DFT results

According to PBEsol, Cr7Ru [I4/mmm] has an energy of formation of 0.06 eV/atom.

According to HSE06, Mg3Sc2O6 [R3m] has a calculated smallest direct gap of 4.564 eV.

According to HSE06+D3, C7H6P2 [P21] has a mean electron mass of 2.52 m_e.

According to PBEsol, Zr2NiSi [P-1] has a calculated band gap of 0.00 eV.

At the HSE06 level, Mg2Cd3Se4Te [Imm2] (on the lattice of Mg2Zn3Se4Te) shows a calculated smallest direct gap of 2.133 eV.

According to SevenNet-0 (machine-learned potential), Ga3Al5N7P [P3m1] has an energy of formation of -0.91 eV/atom.

At the PET-OMat-S+D3(BJ) (machine-learned potential) level, ordered Cd0.5Mg0.5Se0.5Te0.5 [R3m] shows an elastic constant C44 of 11.08 GPa, a Poisson's ratio (Hill average) of 0.362, a longitudinal speed of sound in a polycrystal of 3.571 km/s, a transverse speed of sound in a polycrystal of 1.658 km/s and an elastic Debye temperature of 178.4 K.

At the MACE-MPA-0 (machine-learned potential) level, Ru2Rh2Co [R3m] shows an energy of formation of 0.10 eV/atom.

At the r2SCAN level, In2BiSe [R-3m] shows a volume of 27.9 Å³/atom.

According to LDA (VWN), CrSeS [P3m1] (on the lattice of VSeS) has a density of states within about 0.2 eV of the Fermi level of 0.871 states/eV per atom, a mean Fermi velocity of 2.144 10⁵ m/s, a spin polarisation near the Fermi level of 71.13 % and a largest spin moment on one atom of 2.080 μB.

At the r2SCAN level, Zr2PtNi3In2 [P-4m2] shows a bulk modulus of 158 GPa.

At the r2SCAN level, an isolated sheet of CdBr2 (remark: without LO-TO splitting) shows a top optical phonon of 181 cm-1.

According to r2SCAN, ordered Sn0.5Ge0.5Se0.5Te0.5 [R-3m] (R-3m-ordered, unlike-pair fraction 25%) has a volume of 26.9 Å³/atom.

At the vdW-DF level, Hg3Mn3Se2Te4 [P3m1] (remark: doubtful: it includes the strain energy of another functional's geometry) shows an energy of formation of -0.16 eV/atom.

At the TASK level, CdGeIn2O5 [P3m1] (in the CdGeGa2O5 lattice) shows a mean electron mass of 0.27 m_e.

At the r2SCAN level, SrPb2SnTe3S [Pm] (-2% [100] uniaxial strain) shows a volume of 33.5 Å³/atom.

According to SCAN+rVV10, NiGe [P2_13] has a density of states within about 0.2 eV of the Fermi level of 0.374 states/eV per atom.

According to PBEsol, AlGaSSe2 [P1] has a hole mass (harmonic mean over directions) of 0.418 m_e and an energy relative to the Pmm2 order of 1.004 meV/atom.

According to r2SCAN, Ga3Al3N5P [Pmm2] (-1.5% [010] uniaxial strain) (remark: doubtful: the average over energy may be far from the value at the Fermi level itself, and can even change the other way) has a density of states within about 0.4 eV of the Fermi level of 0.032 states/eV per atom.

According to r2SCAN+rVV10, HfZrOsCo [F-43m] has an energy of formation of -0.55 eV/atom.

According to r2SCAN, Y4Hf3Si3O18 [Cm] has a calculated band gap of 4.44 eV.

According to optB88-vdW, Zr3TiNb2Ge4 [Amm2] has a density of states within about 0.2 eV of the Fermi level of 0.482 states/eV per atom.

At the r2SCAN level, ilmenite-type ZnSiO3 (+1.2% [0001] uniaxial strain) (remark: doubtful) shows a hole mass (harmonic mean over directions) of 2.257 m_e.

According to PBEsol, ordered Cs0.5Rb0.5LiTe [P4mm] has an elastic constant C13 of 12.10 GPa, an elastic constant C33 of 26.00 GPa, an elastic constant C44 of 7.21 GPa, a Poisson's ratio (Hill average) of 0.264, a longitudinal speed of sound in a polycrystal of 2.771 km/s and a transverse speed of sound in a polycrystal of 1.569 km/s.

At the r2SCAN level, Zr2PdAuGa2 [P3m1] (P3m1-ordered, unlike-pair fraction 25%) shows a density of states within about 0.4 eV of the Fermi level of 0.494 states/eV per atom.

According to PET-OMat-S+D3(BJ) (machine-learned potential), Cd7S2Se2Te3 [R3m] has a volume of 30.1 Å³/atom.

At the r2SCAN+rVV10 level, Mo2Ta2S5Te3 [P3m1] shows a shear modulus (Hill average) of 30.63 GPa, a Young's modulus (Hill average) of 76.12 GPa, an elastic constant C11 of 166.4 GPa, an elastic constant C12 of 45.04 GPa, an elastic constant C13 of 11.42 GPa and an elastic constant C33 of 53.72 GPa.

In experiments on HfSe3 (P21/m), the optical gap is 1.02 eV (ZrSe3 type, diffuse reflectance spectroscopy). At the HSE06+D3 level, HfSe3 [P2_1/m] shows a calculated band gap of 1.01 eV.

According to HSE06, RbErS2 [R-3m] (-1% uniaxial strain along [1-100]) has a net moment of 0.75 μB/atom.

According to LDA, Sr5Cu [P4/mmm] has a density of states within about 0.2 eV of the Fermi level of 0.797 states/eV per atom.

At the r2SCAN level, MgPb3Sn2Se6 [P3m1] (+1% [11-20] uniaxial strain) shows a volume of 27.4 Å³/atom.

Measurements on SrNbNO2 (alloy, I4/mcm) find a band gap of 1.9 eV (optical absorption edge). According to revM06, SrNbNO2 [Ima2] has a calculated smallest direct gap of 4.608 eV.